Simulation summary

In3S4 in Fd-3m (compare: mixture) was studied in DFT (LDA), where its LDA equilibrium volume equals 23.01 A^3/atom and its E_f (LDA) equals -0.541 eV atom⁻¹. Experimentally, In3S4 (Fd-3m) has a volume of 22.02 Å³/atom (diffraction).
InH3 in R-3c was studied in DFT-r2SCAN, where its theoretical density equals 4.07 g cm⁻³, its E_coh equals 2.08 eV atom⁻¹ and its Fermi-level density of states equals 0.108 per eV per atom.
Within DFT-r2SCAN, MgBeS2 in P41212 is found to have a magnetization M of 0.0 Bohr magnetons per atom.
Within DFT-r2SCAN, BeB2S4 in I-4 is found to have a direction-averaged CLTE at 300 K (full QHA with r2SCAN) of 6.1 ×10⁻⁶ K⁻¹, a r²SCAN fraction of the positive part of CTE(300 K) compensated by modes with γi < 0 of 0.00 %, a r²SCAN coefficient of thermal expansion along the direction of lowest expansion at 300 K of 3.4 ×10⁻⁶ K⁻¹ and a largest principal value of the r²SCAN thermal expansion tensor at 300 K of 7.3 ×10⁻⁶ K⁻¹.
Within Boltzmann equation in PET-MAD, on a structure that the potential relaxed and DFT didn't, KSi2As3 in C2/c (temperature: 300) is found to have an average κL at 300 K (MLIP, BTE) of 1.70 W m⁻¹ K⁻¹, a lattice thermal conductivity (LTC) along the highest-LTC direction, MLFF-based BTE, 300 K of 2.28 W m⁻¹ K⁻¹, a smallest principal value of the MLIP-based BTE lattice thermal conductivity tensor at 300 K of 0.56 W m⁻¹ K⁻¹, a ratio of largest to smallest principal lattice thermal conductivity at 300 K from the phonon Boltzmann equation with a machine-learnt potential of 4.06, a Tr(κL)/3 of the isotope-pure crystal at 300 K from the phonon Boltzmann equation with an ML interatomic potential of 1.74 W m⁻¹ K⁻¹ and a mean relative phonon linewidth at 300 K (BTE, machine-learning potential) of 1.33 %.
Ag2InGaTe2Se2 in C2 (temperature: 900, bands: hse06, carriers: holes, doping: 19) was studied in strained cells' levels (r²SCAN, without spin-orbit coupling), where its hole deformation potential Ξh equals 2.5 eV.
Cs4B6Bi5Sb6 in R3 was studied in DFT-HSE06, where its magnetization M equals 0.0 Bohr magnetons per atom.
NaTaO2 in P-6m2 was studied in DFT-r2SCAN, where its calculated energy band gap equals 1.6 eV.